Within r²SCAN+rVV10, Sc₅S₇ in C2/m is found to have an atomic volume of 19.1 Å^3/atom.
AuGa₅Te₈ in P4̄2m was studied in r²SCAN+rVV10, where its atomic volume equals 30.5 Å^3/atom.
Within DFT (r2SCAN), Hf₂Zr₈MnSb₅ in I422 is found to have an atomic volume of 21.7 Å^3/atom.
nickel tungstate in P2₁/c was studied in r²SCAN+U+rVV10, where its atomic volume equals 10.8 Å^3/atom. When NiWO4 (P2/c) is measured, the volume is 10.65 Å³/atom (diffraction).